Computed values

2H delafossite AlAgO₂, (112̄0)-plane biaxial strain: +1.5% / r2SCAN meta-GGA / volume 11 Å³ per atom; vs experimental value: unstrained AlAgO2 (P63/mmc): volume = 11.09 Å³/atom (diffraction)